First-principles data

According to HSE06, dhcp palladium (uniaxial strain ε = -0.8% along [112̄0]) has an atomic volume of 15.1 Å3/atom. Measurements on unstrained Pd (Fm-3m) find a volume of 14.75 Å³/atom (diffraction).

At the PBEsol level, Hg3ZnSeTe3 (space group Pmm2) (+0.8% biaxial strain in the (001) plane) shows a computed electronic band gap of 0.00 eV.

According to r²SCAN, Cd₄HgS₄Se (space group R3m) has an atomic volume of 26.2 Å3/atom.

At the optB88-vdW level, MgHfIrZn (space group F4̄3m) shows a formation energy per atom of -0.55 eV per atom.